DFT results

Within hybrid DFT (HSE06), Lu2CCl2 (R-3m) is found to have a calculated energy gap of 1.70 eV.

Within hybrid DFT (HSE06), scheelite-type ScVO4 is found to have a calculated energy gap of 3.98 eV. Experimentally, ScVO4 (I41/amd) has an optical gap of 3.49 eV (77 K, lowest band of the luminescence excitation spectrum).

NaMg2Se2Cl (Cmc2_1) was studied in hybrid DFT (HSE06), where its calculated energy gap equals 3.52 eV.

Within HSE06+D3, BaSeO3 (P2_1/m) is found to have a calculated energy gap of 5.28 eV.

Within r2SCAN+rVV10, Zr2TiBeN (Cmcm) is found to have a calculated energy gap of 0.00 eV.

Within DFT (r2SCAN), ScCu2Ge2 (I4/mmm) is found to have a calculated energy gap of 0.00 eV.

Within hybrid DFT (HSE06), K2PtF6 (P-3m1) is found to have a calculated energy gap of 4.86 eV.

Within hybrid DFT (HSE06), LuBiI3Br3 (R3) is found to have a calculated energy gap of 3.96 eV.

Within DFT-PBEsol, CaOsB (P4/nmm) is found to have a calculated energy gap of 0.00 eV.

Within DFT (r2SCAN), NaScF4 (P4/nbm) is found to have a calculated energy gap of 6.67 eV.

Within DFT (r2SCAN), LaMgCu (P-62m) is found to have a calculated energy gap of 0.00 eV.

TlCaF3 (Imma) was studied in hybrid DFT (HSE06), where its calculated energy gap equals 5.27 eV.